DFT results

Sn6SiO8 (I-4m2), Pt substituting for Sn, 1 in 12 by r2SCAN => substitution energy 3.82 eV
Cd4ZnS4Te(11-20) (R3m, #160), 8.3 Å slab by PBEsol => surface energy 0.28 J/m²
Ba2ZnBi2 (Ibam) by SG4 (remark: doubtful: it includes the strain energy of another functional's geometry) => formation energy -0.74 eV per atom
Hf2WSi2(101) (P4/mbm, #127), 13.0 Å slab by PBEsol => work function 3.89 eV
SrIrGe3 (I4mm), neutral Ir vacancy, 25-atom cell by BEEF-vdW => density of states within about 0.4 eV of the Fermi level 0.379 states/eV per atom
FeNi2InC (P4/mmm, #123), neutral missing In atom (v_In), 30-atom host supercell, chemical potentials taken from the elemental phases by PET-OMat-S (machine-learned potential) (remark: not the ground state) => formation energy 1.74 eV
CeAgAs2 (P4/nmm, #129) by HSE06 (remark: doubtful: it includes the strain energy of another functional's geometry) => formation energy -1.05 eV per atom
magnesium heptaboride (C2/m, #12) by HSE06 => calculated widest gap near the Fermi level 2.169 eV, calculated gap between filled and empty levels 2.169 eV; vs measured: MgB7 (Imma): band gap = 1.9 eV (single crystal, UV-vis spectroscopy)
Sc3PtAu2In3 (P31m, #157), substitutional Zn on the In site (Zn_In), 1 of 9 replaced by MS-PBEl => density of states within about 0.4 eV of the Fermi level 0.488 states/eV per atom
PbTe2(001) (Pa-3, #205), 3.8 Å slab by HSE06 => calculated band gap 0.00 eV
Ti4WCo3(110) (P4/mmm, #123), 10.7 Å slab by PBEsol => calculated band gap 0.00 eV
Sr2Ca3Bi2O2 (P-4m2, #115) by PBEsol => longitudinal speed of sound in a polycrystal 4.054 km/s, transverse speed of sound in a polycrystal 2.300 km/s, elastic Debye temperature 258.4 K